Calculated properties

Crystal; Symmetry; System; Method; Remark; Volume [Å³ per atom]; observed
fluorite-type CrH2; -; -; PET-OMat-S (machine-learned potential); not the ground state; 5.9; -
Co-Cu compound CoCu; P2/m; -; MEAM (force field); -; 11.6; -
Hf4C3N; Pm-3m; -; MACE-MPA-0 (machine-learned potential); -; 12.2; -
Ni2Pt2GeSi3; Pm; -; GGA-PBEsol; -; 13.7; -
rock-salt PbTe; -; -; rSCAN; -; 34.8; volume = 33.61 Å³/atom (298 K, diffraction)
Si3GeSn2; P3m1; -; SCAN; -; 24.8; -
TiNbCrN3 (titanium niobium chromium nitride); P3m1; -; PET-OMat-S (machine-learned potential); -; 9.8; -
Ga2AlPAs2; Imm2; -; PET-OMat-S (machine-learned potential); -; 22.7; -
Zr-Zn compound ZrZn3; I4/mmm; -; r²SCAN; -; 16.3; -
Ga2In2SSe3; R3m; -; PET-OMAD-S+D3(BJ) (machine-learned potential); -; 24.3; -
LaYO3 (lanthanum yttrium oxide); P-3m1; +1.2% (0001) biaxial strain; DFT-LDA; -; 14.3; -
ZrNb3O8 (zirconium niobium oxide); P2/m; -; SevenNet-0 (machine-learned potential); -; 12.6; -
BiSbSe3; Cm; -; PBE+D3(BJ); -; 26.8; -
Mn2Se3 (manganese selenide); R-3; -; GGA-PBEsol; -; 17.5; -
CdPTe3; R-3; -; rev-vdW-DF2; -; 30.1; -
HfCrNbN3; Imm2; at 16 GPa; PET-OMat-S (machine-learned potential); -; 10.0; -
tetradymite-type Sb2SeTe2; -; -0.8% (0001) biaxial strain; vdW-DF-C09; -; 30.7; unstrained Sb2SeTe2 (R-3m): volume = 30.32 Å³/atom (302 K, diffraction)
HfSnO4 (hafnium tin oxide); P-4m2; -; SevenNet-l3i5+D3(BJ) (machine-learned potential); -; 11.4; -
Ga3InSe3S; P3m1; +1.6% (0001) biaxial strain; PET-MAD-S 1.6+D3(BJ) (machine-learned potential); -; 25.2; -
ZnHgSSe; R3m; +0.5% biaxial strain in the (0001) plane; PET-OMAD-S+D3(BJ) (machine-learned potential); -; 23.2; -
In2GaAs3; I-4m2; -1.5% biaxial strain in the (001) plane; PBE+D3; -; 27.0; -
LiCrNbO4; Imma; -; revPBE; -; 11.3; -
SnO (tin oxide); Pmn21; -; rVV10; -; 19.7; SnO (P4/nmm): volume = 17.46 Å³/atom (diffraction)
Pd; -; -; GGA-PBEsol; -; 14.6; volume = 14.75 Å³/atom (diffraction)
SrLuCuS3; Cmcm; -1.5% biaxial strain in the (001) plane; PET-OMAD-S (machine-learned potential); -; 20.0; unstrained SrLuCuS3 (Cmcm): volume = 21.15 Å³/atom (298 K, diffraction)
Cs3NiGa4; Pmmn; -; GGA-PBE; -; 38.8; -
SbTe3; R3m; -; AM05; -; 30.8; -
IrPtSi2; P21/m; -; PET-MAD-S 1.6 (machine-learned potential); -; 14.7; -
Nb5C2N3; C2/m; -; PET-OMat-S (machine-learned potential); -; 11.3; -
K-Ba-Sr compound K2Ba3Sr3; R3m; -; SevenNet-0 (machine-learned potential); -; 59.8; -
MnFeNi2; I-4m2; -; PET-OMat-S (machine-learned potential); -; 11.0; -
BaCaTi2O6 (barium calcium titanium oxide); Amm2; -; rigid-ion Morse (force field); doubtful; 12.1; -